DFT results

Calculations on cubic ordered Sr0.5Ca0.5Al0.5Ga0.5 (F-43m, No. 216) with HSE06 hybrid DFT yield a bulk modulus of 34 GPa.
Calculations on WRu3O8 (Immm) with DFT (PBEsol) yield a bulk modulus of 275 GPa.
Calculations on Ga6P5Sb (P3m1) with DFT (PBEsol) yield a bulk modulus of 75 GPa.
Calculations on monoclinic CuAl5 (C2/m, No. 12) with MACE-MPA-0 (machine-learned potential) yield a bulk modulus of 83 GPa.
With DFT (PBEsol), we obtain for trigonal ZrTa2Mo6 (P-31m, No. 162) a bulk modulus of 233 GPa.
With DFT (PBEsol), we obtain for orthorhombic TiTaNi2Si2 (Amm2, No. 38) a bulk modulus of 178 GPa.
With PET-OMAD-S (machine-learned potential), we obtain for tetragonal TiRuZnSn (I-4m2, No. 119) a bulk modulus of 153 GPa.
With rigid-ion Morse (force field), we obtain for monoclinic ordered Sn0.5Ge0.25Si0.25O2 (C2/m, No. 12) a bulk modulus of 253 GPa.
With MACE-MPA-0 (machine-learned potential), we obtain for IrCuAl4 (C2/m) a bulk modulus of 151 GPa.
Calculations on monoclinic BaSrZnO2Br2 (Cm, No. 8) with DFT (PBEsol) yield a bulk modulus of 41 GPa.
Calculations on tetragonal NbRhCo2 (P4/mmm, No. 123) with HSE06 hybrid DFT yield a bulk modulus of 271 GPa.
Calculations on TaRhPdAg (Pmmm) with HSE06 hybrid DFT yield a bulk modulus of 209 GPa.
With PET-OMat-S+D3(BJ) (machine-learned potential), we obtain for Rb2BaThTe4 (P2/m) a bulk modulus of 24 GPa.
With DFT (PBEsol), we obtain for tetragonal Ni2ScGe2 (I4/mmm, No. 139) a bulk modulus of 136 GPa.
With DFT (PBEsol), we obtain for hexagonal Ti6Al2As (P-62m, No. 189) a bulk modulus of 129 GPa.
With PET-MAD-S 1.6 (machine-learned potential), we obtain for SrZrF6 (Fm-3m) a bulk modulus of 52 GPa.
With DFT (PBEsol), we obtain for HfPd2Al (P63/mmc) a bulk modulus of 169 GPa.
Calculations on cubic Ca3AlO (Pm-3m, No. 221) with PET-OMAD-S (machine-learned potential) yield a bulk modulus of 53 GPa.
Calculations on rhombohedral Ba3SiS4O (R3m, No. 160) with DFT (PBEsol) yield a bulk modulus of 44 GPa.
With PET-OMAD-S (machine-learned potential), we obtain for orthorhombic ordered BaTeSe1.5S0.5 (Fmm2, No. 42) a bulk modulus of 38 GPa.
With r2SCAN+rVV10, we obtain for trigonal Hf2PtS2Se4 (P3m1, No. 156) a bulk modulus of 40 GPa.
Calculations on LiLuPdSn (F-43m) with DFT (PBEsol) yield a bulk modulus of 97 GPa.
Calculations on orthorhombic NbCu (Cmcm, No. 63) with MACE-MPA-0 (machine-learned potential) yield a bulk modulus of 157 GPa.
With DFT (PBEsol), we obtain for Y5ScC4 (C2/m) a bulk modulus of 59 GPa.
Calculations on orthorhombic ordered Cd0.25Hg0.75Se0.5Te0.5 (Cmm2, No. 35) with GAM yield a bulk modulus of 30 GPa.
Calculations on orthorhombic WCo2B4 (Immm, No. 71) with DFT (PBEsol) yield a bulk modulus of 335 GPa.
Calculations on In2PbBr6 (R3) with rVV10 yield a bulk modulus of 12 GPa.
With HSE06 hybrid DFT, we obtain for trigonal YPd2As2 (P-3m1, No. 164) a bulk modulus of 107 GPa.
Calculations on quartz (silica) (P3221, No. 154) (pressure: 1.5 GPa) with PET-OMAD-S (machine-learned potential) yield a bulk modulus of 37 GPa. When SiO2 (alpha-quartz, P3121) at ambient pressure is measured, the bulk modulus is 37.1 GPa (single crystal, ultrasonic).
Calculations on rhombohedral ordered In0.5Al0.5Se (R3m, No. 160) with r2SCAN meta-GGA yield a bulk modulus of 49 GPa.
Calculations on tetragonal MnCoSe2 (P-4m2, No. 115) with rVV10 (remark: doubtful) yield a bulk modulus of 33 GPa.
Calculations on tetragonal ordered Sr0.5Ca0.5O (I41/amd, No. 141) with PET-OMat-S+D3(BJ) (machine-learned potential) yield a bulk modulus of 99 GPa.